| Compound | Space group | Case | Functional | Remark | Highest-frequency Γ mode without LO–TO splitting [1/cm] | lab value |
|---|---|---|---|---|---|---|
| Cu3N | Pm-3m | +2.4% biaxial strain in the (110) plane | MACE-MPA-0 (machine-learned potential) | without LO-TO splitting | 608 | Cu3N (cubic anti-ReO3, Pm-3m): highest zone-centre phonon 629.1 cm⁻¹ (film, FTIR reflectivity and transmissivity) |
| Sc4NSe3 | Cmmm | - | MACE-MPA-0 (machine-learned potential) | without LO-TO splitting | 376 | - |
| Sr2H2BrI | No. 99 | - | HSE | without LO-TO splitting | 920 | - |
| CuNi4Zn5 | No. 123 | - | GGA-PBEsol | without LO-TO splitting | 266 | - |
| Zn2SnSe4 | No. 82 | - | LDA | without LO-TO splitting | 242 | - |
| TiTa2Nb3 | No. 123 | -3% uniaxial strain along [110] | HSE | without LO-TO splitting | 212 | - |
| CdSnSb2 | No. 122 | - | LDA | without LO-TO splitting | 184 | - |
| Zr2Cu3 | P4/nmm | - | GGA-PBEsol | without LO-TO splitting | 236 | - |